First-principles data

Crystal  Symmetry  System  measured  Theory  Remark  Result
Zr<sub>8</sub>LiPdAg<sub>2</sub>  I4/mmm, #139  sheared by +1.5% between the [100] and [001] axes  -  DFT (r2SCAN)  without LO-TO splitting  top zone-centre optical mode 409 cm⁻¹
HfTaNbC2  Imm2  -  -  DFT-PBEsol  -  enthalpy of formation -0.7 eV atom⁻¹
Li<sub>2</sub>TlI<sub>3</sub>  P-4m2, #115  at 4 GPa  -  DFT (r2SCAN)  without LO-TO splitting  top zone-centre optical mode 424 cm⁻¹
In<sub>3</sub>GaP<sub>4</sub>  P3m1, #156  -  -  DFT-PBEsol  -  average volume per atom 24 Å³ per atom
HgZnSSe  R3m  -  -  DFT-PBEsol  -  calculated band gap 0.0 eV
BaCu<sub>2</sub>SiS<sub>3</sub>Se  P1, #1  -  -  PET-MAD-S 1.6 (machine-learned potential)  without LO-TO splitting  top zone-centre optical mode 498 cm⁻¹
barium silicide  P6<sub>3</sub>mc, #186  -  BaSi2 (Pnma): formation enthalpy = -140 kJ/mol (powder, Knudsen effusion vapour pressures)  r2SCAN+D3(BJ)  doubtful: it includes the strain energy of another functional's geometry  enthalpy of formation -0.4 eV atom⁻¹
B2 PdIn  -  -  -  DFT-PBEsol  -  average volume per atom 17 Å³ per atom
ZrVSe<sub>2</sub>Te<sub>2</sub>  P3m1, #156  -  -  r2SCAN+rVV10  without LO-TO splitting  top zone-centre optical mode 258 cm⁻¹
SrAg2GaGe  I4mm  -  -  DFT-PBEsol  without LO-TO splitting  top zone-centre optical mode 212 cm⁻¹
YSO  Cmce  -  -  SevenNet-l3i5 (machine-learned potential)  -  enthalpy of formation -2.6 eV atom⁻¹
PtZn<sub>2</sub>Al  Pmmn, #59  -  -  SG4  -  enthalpy of formation -0.5 eV atom⁻¹
BaCaF<sub>2</sub>  R-3m, #166  +0.8% uniaxial strain parallel to [11-20]  -  DFT (r2SCAN)  without LO-TO splitting  top zone-centre optical mode 312 cm⁻¹
TiMoCu  P4/nmm, #129  -  -  PET-OMat-S (machine-learned potential)  -  enthalpy of formation -0.2 eV atom⁻¹
InCdBiCl<sub>6</sub>  P312, #149  -  -  hybrid DFT (HSE06)  doubtful  electron band mass 1.01 m_e
LiSr<sub>2</sub>NTe  P4/mmm, #123  -  -  TPSS  -  average volume per atom 24 Å³ per atom
Sr2CuCoSi2  P-4m2  -  -  PBEsol+DMFT  -  max. long-lived d moment (PM state) 0.381 μB; maximum short-time (τ = 0) d-shell moment 1.421 μB; mass enhancement factor 1.325
InSnSb  P3m1  -  -  HSEsol  -  lowest optical phonon frequency at Γ (imaginary shown as negative) 80.75 cm⁻¹
W3MoCo2  Fmm2  -  -  PET-OMat-S (machine-learned potential)  -  lowest optical phonon frequency at Γ (imaginary shown as negative) 113.0 cm⁻¹
magnesium zirconium trioxide  R-3, #148  -  -  r2SCANh  -  calculated smallest direct gap 6.018 eV
Sr<sub>2</sub>PbSnO<sub>6</sub>  P2<sub>1</sub>/c, #14  -  -  rev-vdW-DF2  doubtful: it includes the strain energy of another functional's geometry  enthalpy of formation -2.2 eV atom⁻¹
MnRe<sub>3</sub>Ga<sub>4</sub>Si<sub>4</sub>  I4mm, #107  +3% axial strain along [110] at fixed cross-section  -  revPBE0  -  calculated smallest direct gap 1.652 eV
LuSbO<sub>4</sub>  I4<sub>1</sub>/a, #88  -  -  PET-OMat-S+D3(BJ) (machine-learned potential)  -  average volume per atom 12 Å³ per atom
B<sub>2</sub>AsN  P-4m2, #115  at 2 GPa  -  GFN1-xTB (tight binding)  -  calculated band gap 2.1 eV
NiPtRuSi₃  R3m, rhombohedral  -  -  SG4  -  DOS within ~0.2 eV of E<sub>F</sub> 0.646 states/eV per atom
BeCuF4  P21/c  -  -  DFT (r2SCAN)  -  total magnetic moment per atom 0.2 Bohr magnetons per atom
Mn<sub>3</sub>Al<sub>2</sub>Sn  P-3m1, #164  -  -  hybrid DFT (HSE06)  doubtful: it relaxed to a cell whose proportions differ from the given one's by over 8%  lowest optical phonon frequency at Γ (imaginary shown as negative) 86.57 cm⁻¹
Heusler YAu<sub>2</sub>In  Fm-3m, #225  -  -  WC  without LO-TO splitting  top zone-centre optical mode 156 cm⁻¹
Ag<sub>2</sub>HgGeS<sub>2</sub>Te<sub>2</sub>  C2, #5  -1.5% uniaxial strain parallel to [010]  -  DFT (r2SCAN)  without LO-TO splitting  top zone-centre optical mode 357 cm⁻¹
LaAlTe<sub>2</sub>  Pm, #6  -3.6% axial strain along [001] at fixed cross-section  -  DFT-PBEsol  -  energy relative to the unstrained structure 14.35 meV per atom; uniaxial stress (+ tensile, − compressive) -4.757 GPa
w-indium mononitride  -  -  InN (F-43m): highest zone-centre phonon = 457 cm⁻¹ (film, Raman scattering)  vdW-DF2  without LO-TO splitting  top zone-centre optical mode 504 cm⁻¹
Mg<sub>3</sub>Au<sub>2</sub>Cu  Cmmm, #65  -  -  DFT-PBEsol  -  K<sub>0</sub> 86 GPa